DFT results

[HSE06+D3] In4TeSeS2 (P1): lattice constant a = 8.024 Å, lattice constant b = 8.029 Å, lattice constant c = 9.107 Å, density = 4.984 g/cm³, mean distance to the nearest neighbour = 2.586 Å
[r²SCAN] Hf2ZrVN4 (Pmmm), pressure: 12 GPa: lattice constant a = 3.151 Å, lattice constant b = 4.426 Å, lattice constant c = 6.199 Å, density = 10.66 g/cm³, mean distance to the nearest neighbour = 2.186 Å, shortest distance from V to its first shell of neighbours = 2.171 Å
[r²SCAN] CoNiCu4Al4 (Cm), -0.5% [001] uniaxial strain: lattice constant a = 11.58 Å, lattice constant b = 4.012 Å, lattice constant c = 6.635 Å, density = 6.166 g/cm³, mean distance to the nearest neighbour = 2.399 Å, shortest distance from Co to its first shell of neighbours = 2.403 Å
[r2SCAN+rVV10] SbBSe (R-3m), (0001)-plane biaxial strain: +1.5%: lattice constant a = 3.531 Å, lattice constant c = 32.54 Å, density = 6.000 g/cm³, mean distance to the nearest neighbour = 2.490 Å, shortest distance from Se to its first shell of neighbours = 2.713 Å, longest distance from Se to its first shell of neighbours = 2.713 Å
[HSE06] LaScO2Se (Cmcm): lattice constant a = 5.464 Å, lattice constant b = 12.24 Å, lattice constant c = 5.389 Å, density = 5.433 g/cm³, mean distance to the nearest neighbour = 2.344 Å, shortest distance from La to its first shell of neighbours = 2.400 Å
[r2SCAN+D3(BJ)] C6H5I2N (P212121), (010)-plane biaxial strain: +2%: lattice constant a = 4.477 Å, lattice constant b = 10.59 Å, lattice constant c = 17.27 Å, density = 2.800 g/cm³, mean distance to the nearest neighbour = 1.279 Å, shortest distance from H to its first shell of neighbours = 1.012 Å [lab value: C6H5I2N (P212121): a = 4.387, b = 10.963, c = 16.978 Å (200 K, diffraction, on the paper's own axes)]
[r²SCAN] Pt2Sn3 (P21/m), (010)-plane biaxial strain: +3%: lattice constant a = 6.788 Å, lattice constant b = 3.787 Å, lattice constant c = 9.055 Å, density = 10.68 g/cm³, mean distance to the nearest neighbour = 2.695 Å, shortest distance from Pt to its first shell of neighbours = 2.674 Å
[r²SCAN] ZrTa2C3 (I4/mmm): lattice constant a = 3.214 Å, lattice constant c = 13.60 Å, density = 11.56 g/cm³, mean distance to the nearest neighbour = 2.238 Å, shortest distance from Ta to its first shell of neighbours = 2.222 Å, longest distance from Ta to its first shell of neighbours = 2.273 Å
[PBEsol] RhCo2Ni9 (P4/mmm): lattice constant a = 3.501 Å, lattice constant c = 10.47 Å, density = 9.686 g/cm³, mean distance to the nearest neighbour = 2.446 Å
[r²SCAN] Ta8Nb3 (C2/m), -3% biaxial strain in the (001) plane: lattice constant a = 15.07 Å, lattice constant b = 4.523 Å, lattice constant c = 5.687 Å, density = 14.79 g/cm³, mean distance to the nearest neighbour = 2.787 Å, shortest distance from Nb to its first shell of neighbours = 2.775 Å
[r²SCAN] Sc6Ru3Pd2 (Immm): lattice constant a = 4.574 Å, lattice constant b = 6.350 Å, lattice constant c = 13.65 Å, density = 6.584 g/cm³, mean distance to the nearest neighbour = 2.766 Å
[HSE06+D3] carbon dioxide (CO2) (Pbcn), pressure: 8 GPa: lattice constant a = 4.329 Å, lattice constant b = 5.650 Å, lattice constant c = 5.254 Å, density = 2.275 g/cm³, mean distance to the nearest neighbour = 1.158 Å, shortest distance from O to its first shell of neighbours = 1.158 Å [lab value: CO2 (solid, Pa-3) at ambient pressure: density 1.594 g/cm³ (173 K)]
[r²SCAN] CrCoPt6 (P4mm), (001)-plane biaxial strain: -2%: lattice constant a = 3.808 Å, lattice constant c = 7.939 Å, density = 18.48 g/cm³, mean distance to the nearest neighbour = 2.693 Å, shortest distance from Cr to its first shell of neighbours = 2.693 Å, longest distance from Cr to its first shell of neighbours = 2.767 Å
[r²SCAN] Ta3WB3 (R3m), +0.75% uniaxial strain along [0001]: lattice constant a = 3.209 Å, lattice constant c = 30.46 Å, density = 13.93 g/cm³, mean distance to the nearest neighbour = 2.233 Å, shortest distance from Ta to its first shell of neighbours = 2.230 Å, longest distance from Ta to its first shell of neighbours = 2.292 Å
[PBEsol] NpCo2Ge2 (I4/mmm): lattice constant a = 3.892 Å
[r²SCAN] Sc4AsSb2Bi (P2/m): lattice constant a = 7.123 Å, lattice constant b = 4.104 Å, lattice constant c = 7.154 Å, density = 5.950 g/cm³, mean distance to the nearest neighbour = 2.868 Å, β of the conventional cell = 109.3 °
[r2SCAN+D3(BJ)] C6H7NO3 (P21/m), at 1.5 GPa: lattice constant a = 5.649 Å, lattice constant b = 5.841 Å, lattice constant c = 8.581 Å, density = 1.657 g/cm³, mean distance to the nearest neighbour = 1.171 Å, shortest distance from O to its first shell of neighbours = 1.215 Å
[HSE06] NaSrHfNbO6 (F-43m): lattice constant a = 8.043 Å, density = 6.101 g/cm³, mean distance to the nearest neighbour = 2.152 Å
[PBEsol] CuAu-ordered Ga2PAs, (001)-plane biaxial strain: -1%: lattice constant a = 3.883 Å, lattice constant c = 5.595 Å, density = 4.829 g/cm³, mean distance to the nearest neighbour = 2.378 Å, shortest distance from As to its first shell of neighbours = 2.423 Å, longest distance from As to its first shell of neighbours = 2.423 Å
[PBEsol] UCuSn (P63/mmc), (0001)-plane biaxial strain: +3%: lattice constant a = 4.989 Å, lattice constant c = 5.493 Å, density = 11.79 g/cm³, mean distance to the nearest neighbour = 2.747 Å, shortest distance from Cu to its first shell of neighbours = 2.747 Å, longest distance from Cu to its first shell of neighbours = 3.191 Å
[r²SCAN] HfPd2In (P4/mmm): lattice constant a = 3.366 Å, lattice constant c = 6.390 Å, density = 11.61 g/cm³, mean distance to the nearest neighbour = 2.831 Å, shortest distance from Pd to its first shell of neighbours = 2.793 Å, longest distance from Pd to its first shell of neighbours = 2.945 Å
[PBEsol] tantalum(V) oxide (Ta2O5) (Cmmm), relaxed from Cmmm: lattice constant a = 3.845 Å, lattice constant b = 13.02 Å, lattice constant c = 3.865 Å, density = 7.585 g/cm³, mean distance to the nearest neighbour = 1.936 Å, shortest distance from Ta to another atom = 1.903 Å [lab value: Ta2O5 (phase not stated): density 7.93 g/cm³ (298 K)]
[r²SCAN] ZrTiAs2Se2 (Imm2): lattice constant a = 3.593 Å, lattice constant b = 5.160 Å, lattice constant c = 12.56 Å, density = 6.372 g/cm³, mean distance to the nearest neighbour = 2.613 Å
[r²SCAN] Cd3SSe2 (P3m1), +3.6% [0001] uniaxial strain: lattice constant a = 4.235 Å, lattice constant c = 21.71 Å, density = 5.193 g/cm³, mean distance to the nearest neighbour = 2.616 Å, shortest distance from Se to its first shell of neighbours = 2.651 Å, longest distance from Se to its first shell of neighbours = 2.693 Å